DFT results

Q: What does r²SCAN give for Al2GaInO6 [Cm, no. 8]?
A: The calculated bandgap energy is 2.81 eV.

Task: estimate the LAK result for Nb3W4Mo [Cmm2] (-2% biaxial strain in the (001) plane).
Answer: electronic density of states near the Fermi level (within about 0.2 eV) 0.565 states/eV per atom

Q: What does GGA-PBE give for MnMgGe [P4/nmm, no. 129] (uniaxial strain ∥ [001]: -1.5%)?
A: The net spin moment is 0.68 μ_B/atom.

Q: What does LDA give for ZnMg2O3 [P-3m1, no. 164] (-1% equibiaxial strain in (0001))?
A: The volume per atom is 9.0 Å³ per atom.

Task: estimate the r²SCAN result for wolframite indium tantalate [P2/c, no. 13].
Answer: volume per atom 12.1 Å³ per atom
Experiment gives it a volume of 11.98 Å³/atom (diffraction).

Q: What does LDA give for B2NSb [P-6m2, no. 187]?
A: The volume per atom is 14.9 Å³ per atom.

Q: What does PET-OMAD-S (machine-learned potential) give for Ti2CdN2 [P4mm] (remark: without LO-TO splitting)?
A: The maximum zone-center phonon frequency (no LO-TO splitting) is 646 cm-1.

Task: estimate the GGA-PBE result for TaSi2 [Fddd] (remark: without LO-TO splitting).
Answer: maximum zone-center phonon frequency (no LO-TO splitting) 417 cm-1

Task: estimate the HSEsol result for Sn3HfO8 [I-42m, no. 121].
Answer: calculated direct gap E_g,dir 3.505 eV

Task: estimate the optB88-vdW result for Li2ZnSnS4 [I-4] (remark: doubtful: it includes the strain energy of another functional's geometry).
Answer: enthalpy of formation -1.07 eV per atom

Q: What does SevenNet-0 (machine-learned potential) give for CuPt-ordered GaInSb2?
A: The volume per atom is 33.3 Å³ per atom.

Task: estimate the PBE+U result for Sn4Fe6EuGe2 [P6/mmm, no. 191].
Answer: volume per atom 16.6 Å³ per atom

Task: estimate the GFN1-xTB (tight binding) result for Mo2S3Se [P3m1, no. 156] (remark: doubtful: it relaxed to a cell whose proportions differ from the given one's by over 8%).
Answer: volume per atom 18.5 Å³ per atom

Q: What does GFN1-xTB (tight binding) give for ZrSi4C5 [I-4, no. 82]?
A: The volume per atom is 12.1 Å³ per atom.

Q: What does GGA-PBEsol give for CsSi (cesium monosilicide) [Cmcm, no. 63]?
A: The ρ_calc is 3.679 g cm⁻³, the mean nearest-neighbor separation is 3.005 Å, the cell length a is 5.565 Å, the unit-cell parameter b is 13.35 Å, the lattice parameter c is 3.912 Å and the average Si-site bond length (2 nearest neighbors) is 2.335 Å.

Task: estimate the PET-OMAD-S (machine-learned potential) result for wurtzite SiGe [P63mc] (-2.4% uniaxial strain along [11-20]).
Answer: E_strained − E_unstrained 5.169 meV per atom and uniaxial stress (tension positive) -3.242 GPa

Task: estimate the GGA-PBE result for Zr2LaNaO6 [Fm-3m, no. 225] (remark: doubtful: it includes the strain energy of another functional's geometry).
Answer: relative energy E_rel (reference: Amm2 structure) 93.66 meV per atom

Task: estimate the GGA-PBEsol result for ThOs2 [Fd-3m].
Answer: K_0 231 GPa

Task: estimate the EAM (force field) result for delta-Al3Ni2 [P-3m1, no. 164].
Answer: volume per atom 15.7 Å³ per atom

Q: What does GGA-PBE give for Ni3Pt [P2/m, no. 10]?
A: The enthalpy of formation is 0.05 eV per atom.

Q: What does SevenNet-l3i5 (machine-learned potential) give for LuYLa2O6 [P3m1, no. 156]?
A: The shear modulus (VRH average) is 23.98 GPa, the aggregate Young's modulus Y (VRH) is 67.64 GPa, the elastic constant C11 is 198.3 GPa, the elastic constant C12 is 136.8 GPa, the elastic constant C13 is 89.41 GPa and the elastic constant C33 is 145.3 GPa.

Task: estimate the r²SCAN result for Ba3SrNb2O9 [P63/mmc] (-0.75% biaxial strain in the (0001) plane).
Answer: E_strained − E_unstrained 1.231 meV per atom and average in-plane normal stress (+ tensile, − compressive) -1.361 GPa

Q: What does r²SCAN give for AlIn3N4 [Pm, no. 6]?
A: The K_0 is 154 GPa.

Task: estimate the GGA-PBEsol result for Fe7Co [P2/m] (-1% uniaxial strain along [010]).
Answer: cell length a 2.425 Å, unit-cell parameter b 3.910 Å, lattice parameter c 9.203 Å, ρ_calc 8.592 g cm⁻³, mean nearest-neighbor separation 2.405 Å and shortest Co–neighbor distance in the first coordination shell 2.405 Å

Task: estimate the TPSS result for hexagonal cadmium selenide.
Answer: enthalpy of formation -0.60 eV per atom
Experimentally, CdSe (P63mc) has a formation enthalpy of -34.6 kcal/mol (wurtzite, 298 K).

Task: estimate the MACE-MPA-0+D3(BJ) (machine-learned potential) result for NaLaHf2O6 [P4/mmm].
Answer: elastic constant C44 59.39 GPa, Poisson's ratio ν_H in the Hill approximation 0.305, longitudinal wave velocity of the polycrystalline aggregate 6.175 km s⁻¹, transverse acoustic velocity v_T in polycrystalline form 3.270 km s⁻¹ and elastic Debye temperature θ_D 455.5 K

Q: What does MS2 give for a nanosheet of InS (indium monosulfide) (in-plane strain: -0.75%, biaxial)?
A: The electron affinity is 4.17 eV.

Q: What does LDA give for AlGa6Sb7 [Imm2, no. 44] (pressurized to 3 GPa)?
A: The harmonic mean of the directional hole effective masses is 0.087 m_e.

Task: estimate the PET-OMat-S (machine-learned potential) result for Al7RhTi4 [Pmmm, no. 47].
Answer: minimum optical phonon frequency ω_min at the Γ point (imaginary modes negative) 91.53 cm-1

Task: estimate the GGA-PBEsol result for L10 FeNi [P4/mmm].
Answer: cell length a 2.473 Å, lattice parameter c 3.523 Å, ρ_calc 8.827 g cm⁻³, mean nearest-neighbor separation 2.473 Å, shortest Fe–neighbor distance in the first coordination shell 2.473 Å and first-shell Fe bond distance (max.) 2.482 Å
In experiments on it, a = 2.533, c = 3.582 Å (tetrataenite, tetraauricupride type, primitive tetragonal cell, Z=1). In experiments on FeNi (tetrataenite, P4/mmm), the density is 8.28 g/cm³.

Task: estimate the GGA-PBEsol result for LiNaB2F8 [Amm2, no. 38] (+1% equibiaxial strain in (010)).
Answer: volume per atom 11.5 Å³ per atom

Q: What does PBE+U give for AgGdSrGe3 [Fddd, no. 70]?
A: The largest local spin magnetic moment μ_spin is 6.950 μB.